Simulation summary

crystal & space group & case & method & remark & result & experiment \\
\hline
CoFe5Mn2 & Imm2, orthorhombic & - & MEAM (force field) & without LO-TO splitting & top zone-centre optical mode 275 cm-1 & - \\
Ti2CoPtSi2 & R3m & - & LAK & doubtful: it includes the strain energy of another functional's geometry & heat of formation -0.38 eV/atom & - \\
Ir3Fe3Pd & Cmcm & on the lattice of Ir3Fe3Ni & PBEsol+DMFT & - & largest paramagnetic-state d-shell local moment at long times 2.180 μB; largest equal-time local magnetic moment of any d shell 2.548 μB & - \\
lanthanum monoantimonide & F-43m, cubic & - & rSCAN & doubtful: it includes the strain energy of another functional's geometry & E − E(Pm-3m) 230.6 meV/atom & - \\
CuK4Cl5 & R3m, rhombohedral & - & r2SCAN & - & hole eff. mass (directional harmonic avg.) 4.678 m₀ & - \\
Ba2GeSe4 & P2_1/m, monoclinic & +2% biaxial strain in the (100) plane & r2SCAN & - & calculated band gap 1.96 eV & - \\
Cd2KGe2As3 & R-3m, rhombohedral & - & PBEsol & - & density of states within about 0.2 eV of the Fermi energy 0.272 states/eV per atom & - \\
SnPbLa2O6 & R3, rhombohedral & - & HSE06 & - & calculated E_g^dir 3.978 eV; 50th-percentile optical transition energy 8.945 eV & - \\
Mn5B2Sn & I4/mcm, tetragonal & - & PBEsol & - & heat of formation -0.14 eV/atom & - \\
MnAl & Pm-3m & +1.5% uniaxial strain along [111] & CHGNet 0.3.0 (machine-learned potential) & - & strain energy E_s 0.927 meV/atom; applied uniaxial stress (σ > 0 for tension) 1.578 GPa & - \\
NiCu2Ir & I4/mmm, tetragonal & - & r2SCAN & doubtful: the average over energy may be far from the value at the Fermi level itself, and can even change the other way & density of states within about 0.2 eV of the Fermi energy 1.314 states/eV per atom & - \\
LiZrPdIn & P4/nmm & - & HSE06 & doubtful: it includes the strain energy of another functional's geometry & heat of formation -0.50 eV/atom & - \\
copper(I) ferrite & C2/m, monoclinic & -1.2% biaxial strain in the (001) plane & PBEsol & - & density of states within about 0.4 eV of the Fermi energy 0.719 states/eV per atom; highest spin magnetic moment among all atomic sites 3.328 μB; ⟨σ_∥⟩ (tension positive) -1.346 GPa & unstrained CuFeO2 (C2/m): ordered moment = 4.17 μB (for Fe, 4 K, neutron powder diffraction) \\
Ti3Ca4O10 & I4/mmm, tetragonal & - & PBEsol & - & heat of formation -3.21 eV/atom & Ti3Ca4O10 (Pbca): formation enthalpy = -5671.7 kJ/mol (298 K) \\
Ag2LiCl3 & Fmmm, orthorhombic & - & PBEsol & doubtful: it relaxed to a cell whose proportions differ from the given one's by over 8% & calculated band gap 1.20 eV & - \\
HfPd2Ge2 & I4/mmm, tetragonal & - & SevenNet-l3i5 (machine-learned potential) & - & heat of formation -0.49 eV/atom & - \\
BiGa4Nb4Sb3 & I4mm, tetragonal & on the lattice of Nb4Si4BiSb3 & r2SCAN & - & density of states within about 0.4 eV of the Fermi energy 0.433 states/eV per atom & - \\
CuMnO2 & P-1 & -1% biaxial strain in the (001) plane & r2SCAN & - & a-axis lattice constant 2.849 Å; lattice constant b 3.099 Å; c-axis length 5.912 Å; density ρ 5.529 g/cm3; mean NN distance 1.855 Å; min. Mn–1NN distance 1.918 Å & CuMnO2 (P-1): a = 2.88 Å (2 K, neutron powder diffraction, on the paper's own axes); unstrained CuMnO2 (crednerite, C2/m): density = 5.46 g/cm³ (calculated from X-ray cell) \\
In3Ga2PAs4 & Cm & - & PET-OMAD-S (machine-learned potential) & - & V/N 25.4 Å^3/atom & - \\
Cd4S2SeTe & I-42m, tetragonal & - & r2SCAN & - & hole eff. mass (directional harmonic avg.) 0.328 m₀; energy difference ΔE with respect to the P-4m2 ordered configuration -3.859 meV/atom & - \\
YCa2Se3 & P-3m1, trigonal & - & PBEsol & - & heat of formation -1.98 eV/atom & - \\
C4H9NO4S & Pc & - & r²SCAN+D3(BJ) & - & heat of formation -0.65 eV/atom & - \\
InAlW2S8 & C2/m, monoclinic & C2/m order with 0% unlike pairs & rMS-RPBEl & doubtful: it includes the strain energy of another functional's geometry & energy difference ΔE with respect to the Cm ordered configuration 9.632 meV/atom & - \\
AgPt2Mg6 & P-3m1, trigonal & - & MACE-MPA-0 (machine-learned potential) & - & V/N 17.9 Å^3/atom & - \\